Calculated properties

compound & symmetry & system & method & result & measured \\
\hline
KSb & P2$_1$/c & - & PBE0 & lattice constant a 7.273 Å; lattice constant b 6.972 Å; lattice constant c 13.518 Å; cell angle β 115.28 degrees & a = 7.156, b = 6.917, c = 13.355 Å (diffraction, on the paper's own axes) \\
C15 HfCo$_2$ & - & - & RPBE & volume 14.0 Å³/atom & volume 13.68 Å³/atom (diffraction) \\
PrAlO3 & R-3c & on the r2SCAN+rVV10 structure & r2SCAN meta-GGA & electronic permittivity 4.30 & - \\
LiIn & Fd$\bar{3}$m & - & r²SCANh & volume 19.6 Å³/atom & volume 19.53 Å³/atom (diffraction) \\
Sr(N$_3$)$_2$ & Fddd & - & r²SCAN0 & volume 14.8 Å³/atom & - \\
β-Ga$_2$Se$_3$ & - & - & rev-vdW-DF2 & formation energy -0.56 eV/atom & Ga2Se3 (phase not stated): formation enthalpy -406 kJ/mol \\
La$_2$O$_2$(SO$_4$) & C2/c & - & rev-vdW-DF2 & calculated least direct gap 4.86 eV & band gap 5.3 eV (monoclinic) \\
Na$_3$MoO$_4$Cl & P4/nmm & - & DFT (PBE) & volume 17.3 Å³/atom & volume 16.66 Å³/atom (296 K, diffraction) \\
B1 NaF & - & - & B3LYP & isotropic shear modulus 32.7 GPa; isotropic Young's modulus 80.5 GPa; isotropic Poisson's ratio 0.230; elastic constant C11 101 GPa; elastic constant C12 23.9 GPa; elastic constant C13 23.9 GPa & shear modulus 31.3 GPa (298 K, Hill average of single-crystal elastic constants, ultrasonic), Young's modulus 76 GPa, Poisson's ratio 0.24 (cubic, polycrystal, 293 K), C11 97 GPa (cubic, single crystal, 298 K), C12 24 GPa (NaCl type, single crystal, 298 K) \\
rock-salt RbCl & Fm-3m & - & optB86b-vdW & longitudinal speed of sound 3.19 km/s; transverse speed of sound 1.72 km/s; Debye temperature 163 K & longitudinal speed of sound 3.077 km/s (isotropic speed), transverse speed of sound 1.658 km/s (rock salt, 298 K, Hill average of single-crystal elastic constants, ultrasonic pulse), Debye temperature 165 K \\
wurtzite CuH & - & - & rev-vdW-DF2 & elastic constant C33 151 GPa; elastic constant C44 33.0 GPa; elastic constant C66 32.3 GPa & - \\
LuNiSi$_3$ & Cmmm & - & B3LYP & formation energy -0.52 eV/atom & - \\
rhombohedral TiF$_3$ & R$\bar{3}$c & - & optB88-vdW & lattice constant a 5.383 Å; lattice constant c 13.662 Å & a = 5.434, c = 13.642 Å (diffraction) \\
Tl$_3$CuNb$_2$Se$_{12}$ & P2$_1$/c & - & DFT-LDA & formation energy -0.42 eV/atom & - \\
SiI$_4$ & Pa$\bar{3}$ & - & vdW-DF3-opt2 & calculated least direct gap 2.47 eV & - \\
euclase (BeAlSiO$_4$(OH)) & - & - & vdW-DF2 & formation energy -2.79 eV/atom & formation enthalpy -2533 kJ/mol, or -2.9169 eV/atom (euclase, 298 K) \\